Computed values

| Formula | Space group | Case | Functional | Computed Eg [eV] | experiment |
|---|---|---|---|---|---|
| KRbAuBr3Cl | Pm | - | AM05 | 0.00 | - |
| ordered AlAs0.8Sb0.2 | Imm2 | - | HSE06 hybrid DFT | 1.58 | - |
| IrPTe | P213 | - | LAK | 1.42 | - |
| zinc-blende GaSb | F-43m | +4.5% shear strain between [110] and [001] | vdW-DF2 | 0.00 | unstrained GaSb (zincblende, F-43m): band gap = 0.81 eV (4 K) |
| Ti2Nb2CN3 | P4mm | - | r2SCAN meta-GGA | 0.00 | - |
| ordered ZrPTe0.5Se0.5 | Imm2 | - | HISS+SOC | 0.00 | - |
| CsLiPtF6 | P312 | - | HSE06 hybrid DFT | 5.09 | - |
| SiTe | Cmc21 | -3% biaxial strain in the (010) plane | MN12-SX | 1.06 | unstrained SiTe (amorphous): optical gap = 1.24 eV (mobility edge to mobility edge transition, pump-probe reflectivity) |
| Sr6Cu2AuBi3 | Immm | with the lattice vectors of Ca6Cu2AuBi3 | HISS | 0.26 | - |
| La2SSeH2 | P-3m1 | - | r2SCAN meta-GGA | 2.52 | - |
| ordered Ba2LaAl0.5In0.5O | I4/mmm | - | HISS | 0.00 | - |
| NbRuMo4 | P3m1 | - | HSE06 hybrid DFT | 0.00 | - |